SiCH4Br (Pbca): theory against experiment

Volume
- measured: 14.41 Å³/atom (195 K, diffraction)
- calculated, r2SCAN+rVV10: 13.66 Å³/atom
- calculated, HSEsol: 14.8 Å³/atom